According to r2SCAN, Ti2Pd2Au (space group Cmcm, no. 63) has a B0 of 167 GPa.
At the r2SCAN+rVV10 level, LaBi3 (space group I4/mmm, no. 139) shows a B0 of 57 GPa.
At the r2SCAN level, V5Si3B (space group P63/mcm, no. 193) shows a B0 of 218 GPa.
According to r2SCAN, Hf2NiPd (space group C2/m, no. 12) has a B0 of 160 GPa.
At the r2SCAN level, Sc2NiPdC (space group P4/mmm) shows a B0 of 140 GPa.
According to r2SCAN, YMgPdAu (space group F-43m, no. 216) has a B0 of 94 GPa.
According to r2SCAN, Hf3Zr3NbN8 (space group R-3m, no. 166) has a B0 of 246 GPa.
At the r2SCAN level, UB12 (space group Fm-3m) shows a B0 of 234 GPa. Experiment gives it a bulk modulus of 249 GPa.
According to r2SCAN, Sc4MgIr2 (space group R-3m) has a B0 of 107 GPa.
At the r2SCAN+rVV10 level, Gd2GeI2 (space group P-3m1, no. 164) shows a B0 of 27 GPa.
According to r2SCAN+rVV10, cubic CsSrCl3 (space group Pm-3m, no. 221) has a B0 of 25 GPa.
At the r2SCAN level, Ti6CrIr5 (space group Cmmm) shows a B0 of 235 GPa.
At the r2SCAN level, Ca2CuAl3 (space group P63/mmc, no. 194) shows a B0 of 64 GPa.
At the r2SCAN level, LaPdCu4 (space group F-43m) shows a B0 of 115 GPa.
According to r2SCAN, Pt4GaSi (space group P4/mmm) has a B0 of 212 GPa.
At the r2SCAN level, BaPtGe3 (space group I4mm, no. 107) shows a B0 of 84 GPa.
According to r2SCAN, Pr21Fe8C12Bi7 (space group Fm-3m, no. 225) has a B0 of 67 GPa.
At the r2SCAN level, V2FeB2 (space group P4/mbm, no. 127) shows a B0 of 262 GPa.
According to r2SCAN+rVV10, KSbSeS (space group P-1, no. 2) has a B0 of 20 GPa.
At the r2SCAN level, Ti3VMo (space group P21/m) shows a B0 of 128 GPa.
According to r2SCAN, TiFeRhGa (space group F-43m, no. 216) has a B0 of 184 GPa.
According to r2SCAN, Sc3Pd4Ga (space group P4/mmm) has a B0 of 128 GPa.
According to r2SCAN, CuZn2GaS4 (space group I-42m) has a B0 of 82 GPa.
At the r2SCAN+rVV10 level, In2AlSb3 (space group I-4m2) shows a B0 of 50 GPa.